Computed values

Pt2 S3 Te1 (P3m1), biaxial ε∥ = +3%, (0001) plane / HSE06+D3(BJ) (remark: without LO-TO splitting) / top zone-centre optical mode 332 1/cm
hexacelsian (barium aluminosilicate) (P-3) / HSE06 / volume per atom 14.7 Å³ per atom; vs experiment: BaAl2Si2O8 (P21/c): volume 14.31 Å³/atom (diffraction)
Hf1 Se2 Te2 Zr1 (C2/m) / MS-PBEl / density of states N(E) averaged over approximately EF ± 0.2 eV 0.125 states/eV per atom
Cs1 H2 I4 K1 (I422) / PBEsol / lowest optical phonon frequency at Γ (imaginary shown as negative) 19.74 1/cm / orientationally averaged electronic relative permittivity εr,∞ 3.489 / orientationally averaged refractive index in the long-wavelength limit 1.868 / birefringence n∥ − n⊥ relative to the optic axis -0.276
VMo3 intermetallic (Fm-3m), constrained to the NbMo3 lattice / r²SCAN / intrinsic resistivity at 300 K 6.4 μΩ·cm
tin germanide SnGe (P-6m2), -3% [0001] uniaxial strain / PET-OMat-S (machine-learned potential) / volume per atom 29.5 Å³ per atom
Cd6ZnS7 (R3m) / HSE06 / volumetric mass density 4.634 g/cm^3 / ⟨dNN⟩ 2.503 Å / lattice parameter a 4.112 Å / c-axis lattice parameter 70.81 Å / average nearest-neighbor distance at the 4-coordinate S site 2.522 Å
hexagonal perovskite barium nickelate, -2% [0001] uniaxial strain / r²SCAN+rVV10 / energy difference ΔE with respect to the unstrained lattice 4.567 meV/atom / axial stress under uniaxial loading (tensile positive) -5.675 GPa
tungsten diarsenide (P6422) / r²SCAN / volume per atom 16.2 Å³ per atom
cesium potassium palladium hydride CsKPdH2 (R3m) / PBEsol / mh* (harmonic average over directions) 2.825 m0 / polycrystalline shear modulus in the Voigt-Reuss-Hill approximation 4.64 GPa / VRH-averaged elastic modulus E 12.51 GPa / single-crystal elastic constant C11 19.81 GPa / single-crystal elastic constant C12 12.87 GPa
Ni8AgAu (P2/m) / PBEsol / lowest optical phonon frequency at Γ (imaginary shown as negative) 59.61 1/cm
Sc3Sn intermetallic (P63/mmc) / PBEsol / volume per atom 22.0 Å³ per atom
LaYPd2 intermetallic (Amm2) / SevenNet-0 (machine-learned potential) / lowest optical phonon frequency at Γ (imaginary shown as negative) 51.68 1/cm
S2 Se2 Sn1 Ti1 (P1) / r²SCAN+D3(BJ) / volume per atom 22.9 Å³ per atom
sodium calcium chloride Na2CaCl4 (C2/m) / MACE-MPA-0 (machine-learned potential) (remark: without LO-TO splitting) / top zone-centre optical mode 243 1/cm
tellurium disulfide (C2), [001]–[010] shear strain: +2.25% / PET-MAD-S 1.6+D3(BJ) (machine-learned potential) (remark: doubtful: it relaxed to a cell whose proportions differ from the given one's by over 8%) / lowest optical phonon frequency at Γ (imaginary shown as negative) 132.8 1/cm
Ba4AsI5 (C2/m) / r²SCAN / formation energy -2.05 eV/atom
Mg6La4CdAg (Fmm2) / SevenNet-l3i5 (machine-learned potential) / lowest optical phonon frequency at Γ (imaginary shown as negative) -55.39 1/cm
niobium ruthenium aluminum carbide Nb6RuAlC4 (P-6m2) / r²SCAN / density of states N(E) averaged over approximately EF ± 0.4 eV 0.439 states/eV per atom
magnesium copper zinc oxide MgCuZn3O5 (Imm2) / r²SCAN / net magnetization 0.10 μB/atom
beta-cristobalite silica (I-42d), [110]–[001] shear strain: +2.4% / PBEsol / calculated energy band gap 5.75 eV; vs experiment: unstrained SiO2 (hexagonal, P3121): band gap 8.9 eV (direct)
Ti3Zn (Pm-3n) / HISS / polycrystalline shear modulus in the Voigt-Reuss-Hill approximation 80.54 GPa / VRH-averaged elastic modulus E 199.6 GPa / single-crystal elastic constant C11 251.4 GPa / single-crystal elastic constant C12 65.72 GPa / single-crystal elastic constant C44 73.24 GPa / Poisson's ratio (Hill) 0.239
HfMnPt2 intermetallic (I4/mmm) / HSE12s / net magnetization 1.20 μB/atom
As1 B1 Si2 (I-42d) / r²SCAN (remark: doubtful: the gap is so narrow that the bands may be inverted) / mh* (harmonic average over directions) 0.254 m0
Nb7Ir (I4/mmm) / PET-OMat-S (machine-learned potential) / single-crystal elastic constant C44 39.70 GPa / Poisson's ratio (Hill) 0.380 / polycrystalline P-wave velocity 5.168 km s⁻¹ / transverse elastic wave velocity in the polycrystal 2.272 km s⁻¹ / Debye characteristic temperature from elastic data 293.0 K
NbAl3 (R-3m) / BEEF-vdW / density of states N(E) averaged over approximately EF ± 0.4 eV 0.553 states/eV per atom
VMo intermetallic (Pm-3m) / rSCAN / density of states N(E) averaged over approximately EF ± 0.4 eV 0.827 states/eV per atom / alloy formation energy referenced to the Im-3m phases of molybdenum and vanadium -133.2 meV/atom
CaPdAg4 intermetallic (F-43m), biaxial ε∥ = +0.5%, (111) plane / LDA / density of states N(E) averaged over approximately EF ± 0.2 eV 0.271 states/eV per atom
Be5 S1 Te4 (Imm2) / r²SCAN / volumetric mass density 4.681 g/cm^3 / ⟨dNN⟩ 2.315 Å / lattice parameter a 3.900 Å / lattice constant b 19.50 Å / c-axis lattice parameter 5.481 Å / average nearest-neighbor distance at the 4-coordinate Be site 2.388 Å
Al4NP2Sb (P-4m2), -0.8% biaxial strain in the (110) plane / HSE06 / out-of-plane strain ε⊥ for the (110) orientation 0.635 %
IrCu3 intermetallic (I4/mmm) / WC / density of states N(E) averaged over approximately EF ± 0.2 eV 0.807 states/eV per atom / Fermi velocity averaged over the Fermi surface 2.376 10⁵ m/s
VAg intermetallic (P4/nmm) / PBEsol+DMFT / calculated energy band gap 0.00 eV